DFT results

With PBEsol, we obtain for Nb2O5 in Pmmn (-1% biaxial strain in the (010) plane) a volume per atom of 13.7 Å^3/atom. In the lab, unstrained Nb2O5 (C2/c) shows a volume of 11.91 Å³/atom (diffraction).
Calculations on trigonal ordered CrS0.5Se0.5 in P3m1 with WC yield a DOS within ~0.2 eV of EF of 0.592 states/eV per atom, an average Fermi velocity of 3.133 10⁵ m/s, a near-EF spin polarization of 93.48 % and a maximum atom-resolved spin moment of 3.533 Bohr magnetons.
With PBE, we obtain for rhombohedral MgV3Sn intermetallic in R-3m a net magnetization of 0.00 μ_B/atom.
With SevenNet-0+D3(BJ) (machine-learned potential), we obtain for tetragonal barium metatitanate a volume per atom of 13.1 Å^3/atom. As measured, it has a volume of 12.85 Å³/atom (diffraction).
With MACE-MPA-0 (machine-learned potential), we obtain for hexagonal HgZn2Te3 (mercury zinc telluride) in P63mc a C44 of 15.64 GPa, a VRH Poisson's ratio of 0.315, a longitudinal sound speed in the polycrystalline material of 3.270 km s⁻¹, an isotropic aggregate VS of 1.701 km s⁻¹ and an elastic-constant Debye temperature TD of 178.3 K.
Calculations on trigonal FeMo2 intermetallic in P-3m1 (P-3m1 configuration, 50% heteroatomic pairs) with r²SCAN+rVV10 yield a DOS within ~0.4 eV of EF of 0.620 states/eV per atom, a near-EF spin polarization of 12.70 % and a maximum atom-resolved spin moment of 2.743 Bohr magnetons.
With PBE, we obtain for monoclinic CoNiSi4 (cobalt nickel silicide) in C2/m a DOS within ~0.4 eV of EF of 0.184 states/eV per atom.
Calculations on RuNi3Si8 in Cmmm with SCAN yield a DOS within ~0.4 eV of EF of 0.227 states/eV per atom.
Calculations on monoclinic In3BN4 in Cm with PBE yield a volume per atom of 13.6 Å^3/atom.
With PBE, we obtain for Si3Se2O4 in C2 a volume per atom of 18.2 Å^3/atom.
Calculations on a nanosheet of CoCrS2Br2 with PBEsol yield a DOS within ~0.2 eV of EF of 0.219 states/eV per atom, a near-EF spin polarization of 31.03 % and a maximum atom-resolved spin moment of 2.604 Bohr magnetons.
With MACE-MPA-0 (machine-learned potential), we obtain for rhombohedral TiSn3S8 (titanium tin sulfide) in R-3m (remark: without LO-TO splitting) a highest optical phonon frequency at Γ of 320 cm^-1.
Calculations on a nanosheet of Bi2InSbS6 with r²SCAN yield an effective mass of electrons of 0.22 m_e.
With GW (G₀W₀@PBE), we obtain for cubic strontium monoselenide in Fm-3m (in the SrTe lattice) a calculated minimum direct band gap of 3.335 eV. In experiments on unstrained SrSe (NaCl type, Fm-3m), the smallest direct gap is 4.47 eV (single crystal, 2 K, direct gap at X point).
With PET-OMAD-S (machine-learned potential), we obtain for trigonal Zn6S3SeTe2 in P3m1 a lowest ω_opt(Γ) (< 0 if imaginary) of 27.36 cm^-1.
With MACE-MPA-0 (machine-learned potential), we obtain for orthorhombic ordered Hf0.5Ti0.5Si2 in F222 (-1% strain applied along the [001] axis) an energy relative to the unstrained structure of 1.549 meV/atom and a longitudinal stress in uniaxial tension (+) or compression (−) of -3.298 GPa.
Calculations on orthorhombic TiWAl2 intermetallic in Cmmm with PBEsol yield a volume per atom of 15.3 Å^3/atom.
Calculations on trigonal Ta5Cr3Al2C6 (tantalum chromium aluminum carbide) in P3m1 (+3% isotropic strain within the (0001) plane) with PBEsol yield a DOS within ~0.4 eV of EF of 0.486 states/eV per atom, a near-EF spin polarization of 31.60 % and a maximum atom-resolved spin moment of 1.732 Bohr magnetons.
With PBE+D3(BJ), we obtain for monoclinic MnC2O6 in P21/c (+2.4% isotropic strain within the (001) plane) a volume per atom of 14.4 Å^3/atom. When unstrained MnC2O6 (C2/c) is measured, the volume is 14.68 Å³/atom (diffraction).
Calculations on CsCl-type SiRu with r²SCAN yield an E_f of -0.65 eV/atom. In experiments on SiRu (phase not stated), the formation enthalpy is -84.5 kJ/mol (298 K).
Calculations on rhombohedral TiSi3O8 in R3m (-4.5% strain applied along the [1-100] axis) with PBEsol yield a unit-cell parameter a of 5.230 Å, a lattice constant c of 27.21 Å, a calculated density of 1.948 g/cm^3, an average nearest-neighbour interatomic distance of 1.623 Å, a shortest Ti–X distance (X in the first shell) of 1.751 Å and a distance from titanium to the furthest atom in its first coordination sphere of 1.817 Å.
Calculations on rhombohedral ordered CoGe0.125Si0.875 in R3 with MACE-MPA-0 (machine-learned potential) yield a lowest ω_opt(Γ) (< 0 if imaginary) of 156.1 cm^-1.
Calculations on Ni4GeSi3 in R3 (-0.5% biaxial strain in the (11-20) plane) with MACE-MPA-0 (machine-learned potential) yield an energy relative to the unstrained structure of 0.474 meV/atom and an average in-plane stress (σxx + σyy)/2 (tensile > 0) of -1.287 GPa.
With PBEsol, we obtain for tetragonal zirconium(IV) oxide in P42/nmc (+0.8% strain applied along the [100] axis) a lowest ω_opt(Γ) (< 0 if imaginary) of 96.69 cm^-1, an average electronic part of the relative permittivity of 5.596 and a static refractive index n(0) averaged over directions of 2.366. As measured, ZrO2 (tetragonal, P42/nmc) has a refractive index of 2.05 (film, visible region, approximate). As measured, unstrained ZrO2 (tetragonal, P42/nmc) has an electronic permittivity of 4.9 (average over directions).